1. RhCu2Ag (P2/m): DFT-PBEsol theoretical density 10.50 g/cm³, ⟨dNN⟩ 2.632 Å, unit-cell edge length a 4.546 Å, length of lattice vector b 2.654 Å, lattice constant c 4.725 Å, conventional-cell β 110.4 °
2. GaAl3Sb3As (Pm): DFT (r2SCAN) theoretical density 4.437 g/cm³, ⟨dNN⟩ 2.571 Å, unit-cell edge length a 7.025 Å, length of lattice vector b 4.263 Å, lattice constant c 7.384 Å, conventional-cell β 90.01 °
3. Cr3Si-type Nb3Pt: DFT-PBE theoretical density 11.30 g/cm³, ⟨dNN⟩ 2.668 Å, unit-cell edge length a 5.183 Å, average distance between Pt and its 12 nearest neighbours 2.897 Å [expt.: density 11.5 g/cm³, a = 5.153 Å]
4. YSc3AlN5 (Cm): DFT-PBEsol theoretical density 4.695 g/cm³, ⟨dNN⟩ 2.159 Å, unit-cell edge length a 10.47 Å, length of lattice vector b 3.154 Å, lattice constant c 7.804 Å, conventional-cell β 118.3 °
5. TaNbAs2O10 (Pmc21): DFT-PBE theoretical density 4.249 g/cm³, ⟨dNN⟩ 1.758 Å, unit-cell edge length a 5.568 Å, length of lattice vector b 6.947 Å, lattice constant c 11.79 Å, average distance between Ta and its 6 nearest neighbours 1.980 Å
6. orthorhombic TiNiSi (Pnma): DFT-PBE theoretical density 5.634 g/cm³, ⟨dNN⟩ 2.401 Å, unit-cell edge length a 6.161 Å, length of lattice vector b 3.665 Å, lattice constant c 7.031 Å, average distance between Si and its 9 nearest neighbours 2.488 Å [expt.: a = 6.139 Å (powder, Guinier X-ray diffraction, on the paper's own axes)]
7. B4Sb3P (P-43m): DFT-PBE theoretical density 5.522 g/cm³, ⟨dNN⟩ 2.124 Å, unit-cell edge length a 5.094 Å, average distance between P and its 4 nearest neighbours 2.037 Å, average distance between Sb and its 4 nearest neighbours 2.267 Å
8. Hf3VSi4Ge4 (C222): DFT-PBEsol theoretical density 8.720 g/cm³, ⟨dNN⟩ 2.604 Å, unit-cell edge length a 8.533 Å, length of lattice vector b 8.833 Å, lattice constant c 4.999 Å, average distance between V and its 10 nearest neighbours 2.733 Å
9. TaNbMo2Ir4Si4 (Pm): DFT-PBEsol theoretical density 13.02 g/cm³, ⟨dNN⟩ 2.440 Å, unit-cell edge length a 6.306 Å, length of lattice vector b 3.798 Å, lattice constant c 7.175 Å, conventional-cell β 90.05 °
10. CuAgTl2Sn4P8 (C2): DFT-PBEsol theoretical density 5.588 g/cm³, ⟨dNN⟩ 2.428 Å, unit-cell edge length a 8.204 Å, length of lattice vector b 11.49 Å, lattice constant c 8.213 Å, conventional-cell β 90.01 °
11. Ba2SrCaTi4O12 (I4/mmm): DFT-PBEsol theoretical density 5.379 g/cm³, ⟨dNN⟩ 2.122 Å, unit-cell edge length a 7.868 Å, lattice constant c 7.837 Å, average distance between Sr and its 12 nearest neighbours 2.764 Å, average distance between Ca and its 12 nearest neighbours 2.753 Å
12. spinel CdIn2O4: DFT-PBE theoretical density 6.638 g/cm³, ⟨dNN⟩ 2.219 Å, unit-cell edge length a 9.332 Å, average distance between Cd and its 4 nearest neighbours 2.234 Å [expt.: density 6.92 g/cm³ (spinel, powder), a = 9.167 Å (spinel)]
13. Mg4AsBr3Cl2 (P-62m): DFT (r2SCAN) theoretical density 3.035 g/cm³, ⟨dNN⟩ 2.562 Å, unit-cell edge length a 7.494 Å, lattice constant c 5.431 Å, average distance between Cl and its 3 nearest neighbours 2.487 Å, average distance between Br and its 3 nearest neighbours 2.702 Å
14. Te7Se5 (P1): PBE+D3(BJ) theoretical density 6.179 g/cm³, ⟨dNN⟩ 2.644 Å, unit-cell edge length a 5.680 Å, length of lattice vector b 8.364 Å, lattice constant c 8.376 Å, average distance between Te and its 2 nearest neighbours 2.768 Å
15. SnGeSi2O8 (P1): DFT-PBE theoretical density 2.982 g/cm³, ⟨dNN⟩ 1.711 Å, unit-cell edge length a 5.200 Å, length of lattice vector b 5.242 Å, lattice constant c 8.800 Å, average distance between Sn and its 4 nearest neighbours 1.958 Å
16. Ge2ScBi3Se4Te4 (Pmm2): DFT-PBE theoretical density 6.250 g/cm³, ⟨dNN⟩ 2.835 Å, unit-cell edge length a 5.941 Å, length of lattice vector b 6.039 Å, lattice constant c 12.17 Å, average distance between Sc and its 6 nearest neighbours 2.933 Å